Simulation summary

compound & symmetry & system & functional & remark & result & lab value \\
\hline
MoCuAl4 & P4/mmm & - & vdW-DF3-opt1 & - & DOS near E$_{F}$ (about ±0.4 eV) 0.504 states/eV per atom & - \\
CrPdP & P-62m & (10-10) surface, 5.5 Å film & HISS & doubtful: it includes the strain energy of another functional's geometry & surface energy σ 1.28 J m-2 & - \\
In5AlN3As3 & Cm & Si substituting for As (site 2 of 3), 1 in 9 & r²SCAN+SOC & - & DOS near E$_{F}$ (about ±0.4 eV) 0.092 states/eV per atom & - \\
ZnMoO$_{4}$ (zinc molybdenum oxide) & P2/c & Ge dopant on a Mo site, 1 in every 4 substituted & DFT (PBEsol) & doubtful & theoretical widest band gap in the vicinity of the Fermi level 1.984 eV & ZnMoO4 (P2/c): optical gap 3.17 eV (at an unstated temperature, by optical absorption, on a powder of microcrystals) \\
tetragonal tin(II) oxide & - & Si dopant on a Sn site, 1 in every 16 substituted & r²SCAN+rVV10 & - & substitution energy E$_{sub}$ 0.26 eV & - \\
Co$_{6}$V$_{7}$(10$\bar{1}$1) & R$\bar{3}$m & t$_{film}$ = 11.9 Å & DFT-LDA & - & DOS near E$_{F}$ (about ±0.2 eV) 1.440 states/eV per atom & - \\
Zn$_{3}$BeS$_{4}$ & P$\bar{4}$3m & Ga dopant on a Zn site, 1 in every 12 substituted & r2SCAN meta-GGA & - & total spin moment per cell 1 Bohr magnetons; largest atomic spin magnetic moment 0.274 Bohr magnetons & - \\
MgNb2Ir2 & P4/mbm & Ta substituting for Nb, 1 in 12 & HSE06 hybrid DFT & - & substitution energy E$_{sub}$ -0.11 eV & - \\
gamma-tellurium(IV) oxide & - & P dopant on an O site (next to 1 Te), 6.25% P-doped & DD-RSH-CAM & doubtful & theoretical widest band gap in the vicinity of the Fermi level 2.360 eV & undoped TeO2 (α, P41212): optical gap 3.75 eV \\
Al$_{2}$Ni$_{4}$ZrSc & P$\bar{6}$m2 & - & DFT (PBEsol) & - & formation energy per atom -0.62 eV/atom & - \\
Zn$_{2}$Cd$_{2}$S$_{3}$Te & Pm & Ga dopant on a Zn site (next to 3 S and 1 Te), 1 in every 8 substituted & HSE06 hybrid DFT & - & theoretical widest band gap in the vicinity of the Fermi level 1.145 eV; theoretical energy of the lowest unoccupied state relative to the highest occupied state 0.000 eV & - \\
Al$_{4}$Ga$_{3}$Ba & P4/mmm & Ge dopant on a Ga site (8-fold site), 1 in every 24 substituted & r2SCAN meta-GGA & - & a-axis length 4.586 Å; length of lattice vector c 8.007 Å; average nearest-neighbor distance at the 8-coordinate dopant site 2.699 Å; ΔV$_{atom}$/V$_{atom}$ 0.164 % & - \\
B2CV6 & R-3 & - & r2SCAN meta-GGA & doubtful: the cell and its end members may not have kept one structure & mixing energy relative to CV$_{2}$ and BV$_{2}$ in the P$\bar{3}$m1 structure 4.308 meV atom⁻¹ & - \\
In2AlPAs2 & P-3m1 & (10-10) surface, 6.7 Å film & r2SCAN meta-GGA & - & DOS near E$_{F}$ (about ±0.2 eV) 0.175 states/eV per atom & - \\
Ga$_{3}$InS$_{4}$ & R3m & Zn dopant on a Ga site (site 1 of 3), 1 in every 12 substituted & rVV10 & - & substitution energy E$_{sub}$ 0.60 eV & - \\
HfO$_{2}$ (hafnium(IV) oxide) & P4$_{2}$/nmc & (101) facet, t$_{film}$ = 5.8 Å & HSE06 hybrid DFT & - & theoretical VBM–CBM gap 5.85 eV & bulk HfO2 (monoclinic, P21/c): band gap 5.8 eV \\
CdPSe$_{2}$S & - & Br dopant on a Se site in a sheet, 1 in every 12 substituted & PET-OMat-S (machine-learned potential) & - & substitution energy E$_{sub}$ 0.00 eV & - \\
Ru$_{2}$B$_{3}$ & P6$_{3}$/mmc & Ga dopant on a Ru site, 25% Ga-doped & DFT (PBEsol) & - & DOS near E$_{F}$ (about ±0.4 eV) 0.454 states/eV per atom & - \\
HgPb$_{5}$Te$_{6}$ & C2/m & Se dopant on a Te site (site 1 of 2), 1 in every 24 substituted & DFT (PBEsol) & - & a-axis length 7.786 Å; lattice constant b 13.53 Å; length of lattice vector c 7.838 Å; average nearest-neighbor distance at the 6-coordinate dopant site 3.136 Å; ΔV$_{atom}$/V$_{atom}$ -0.378 % & - \\
In$_{4}$TaTi$_{5}$ & P4/mmm & neutral C interstitial, 40-atom simulation cell, with respect to the elemental phases & r²SCAN+SOC & doubtful: it includes the strain energy of another functional's geometry & E$_{f}$ -2.22 eV & - \\
Co$_{6}$Fe$_{3}$Y$_{2}$Lu & R$\bar{3}$m & - & N12 & - & net magnetic moment μ 1.07 μB/atom & - \\
GaAl$_{3}$Mn$_{4}$Ir$_{4}$Fe$_{4}$ & P$\bar{4}$3m & - & DFT (PBEsol) & - & DOS near E$_{F}$ (about ±0.4 eV) 0.964 states/eV per atom; spin polarisation near the Fermi level -13.99 %; largest atomic spin magnetic moment 2.780 Bohr magnetons; magnetocrystalline anisotropy energy (MAE, easy axis positive) 0.000 meV atom⁻¹; uniaxial magnetocrystalline anisotropy constant K$_{u}$ (positive for easy axis) 0.000 MJ/m³; orbital moment of the most magnetic element 0.054 Bohr magnetons & - \\
Heusler InAg$_{2}$Tm & - & - & r2SCAN meta-GGA & - & DOS near E$_{F}$ (about ±0.2 eV) 2.318 states/eV per atom; average electron speed at the Fermi level 1.593 10⁵ m/s; spin polarisation near the Fermi level -82.67 %; largest atomic spin magnetic moment 1.554 Bohr magnetons & - \\
BiIrTe(001) & P2$_{1}$3 & t$_{film}$ = 13.0 Å & TASK & - & electron affinity 4.11 eV & - \\
YCa$_{8}$ & I4/mmm & neutral vacancy on the Ca sublattice (next to 10 Ca and 2 Y), 27-atom simulation cell & HSE06 hybrid DFT & - & DOS near E$_{F}$ (about ±0.4 eV) 0.973 states/eV per atom & - \\
α′-InAg$_{3}$ & - & Ni dopant on an Ag site, 4.17% Ni-doped & r²SCAN+SOC & doubtful & DOS near E$_{F}$ (about ±0.4 eV) 0.331 states/eV per atom & - \\
spinel magnesium indium selenide & - & neutral native Se interstitial, 28-atom simulation cell, with respect to the elemental phases & HSE06 hybrid DFT & doubtful: it includes the strain energy of another functional's geometry & E$_{f}$ 1.54 eV & - \\
Ge$_{4}$RuP$_{4}$ & P1 & - & HSE06 hybrid DFT & - & a-axis length 8.871 Å; lattice constant b 9.440 Å; length of lattice vector c 9.789 Å & - \\
AlCoNb(100) & Pnma & t$_{film}$ = 6.0 Å & r2SCAN meta-GGA & - & DOS near E$_{F}$ (about ±0.2 eV) 0.999 states/eV per atom & - \\
CuLaMgP$_{2}$ & P3m1 & - & DFT (PBEsol) & - & directionally averaged hole effective mass (harmonic mean) 0.381 m₀; G$_{Hill}$ 45.25 GPa; aggregate Young's modulus Y (VRH) 115.1 GPa; elastic stiffness c11 153.4 GPa; elastic stiffness c12 47.34 GPa & - \\
CuNb$_{2}$Si$_{2}$(100) & Immm & t$_{film}$ = 5.5 Å & WC & - & workfunction 4.18 eV & - \\
Cs$_{2}$SnCl$_{6}$ (cesium chlorostannate) & P$\bar{3}$m1 & neutral vacancy on the Cl sublattice, 27-atom simulation cell, with respect to the elemental phases & DFT (PBEsol) & - & E$_{f}$ 2.09 eV & - \\